DFT results

BaV<sub>2</sub>O<sub>6</sub>·H<sub>2</sub>O in P2<sub>1</sub>2<sub>1</sub>2<sub>1</sub>, No. 19; HSE06 hybrid DFT; cell length a: 7.397 Å; b: 9.003 Å; lattice constant c: 10.120 Å
Ba(N3)2 in P21/m; revPBE+D3; cell length a: 5.521 Å; b: 4.395 Å; lattice constant c: 9.809 Å; beta: 99.54 degrees [measured: a = 5.448, b = 4.399, c = 9.613 Å (single crystal, single-crystal X-ray diffraction, on the paper's own axes)]